## LiAsWO6 (Imma, No. 74)
PET-MAD-S 1.6+D3(BJ) (machine-learned potential) results
lowest ω_opt(Γ) (< 0 if imaginary): -214.5 cm⁻¹

## Mg2SnGeO6 (Cm), +0.8% biaxial strain in the (100) plane
rigid-ion Morse (force field) results
average volume per atom: 12.0 Å³ per atom

## WMo3S6Te2 (Imm2), -3% biaxial strain in the (010) plane
r2SCAN+rVV10 results
remark: doubtful: the gap is so narrow that the bands may be inverted
directionally averaged hole effective mass (harmonic mean): 1.568 m₀

## sodium bismuth titanate (P4/mmm, No. 123)
HSE06 results
calculated band gap: 3.42 eV
observed: NaBiTi2O6 (alloy, R3c): band gap = 3.26 eV (diffuse reflectance)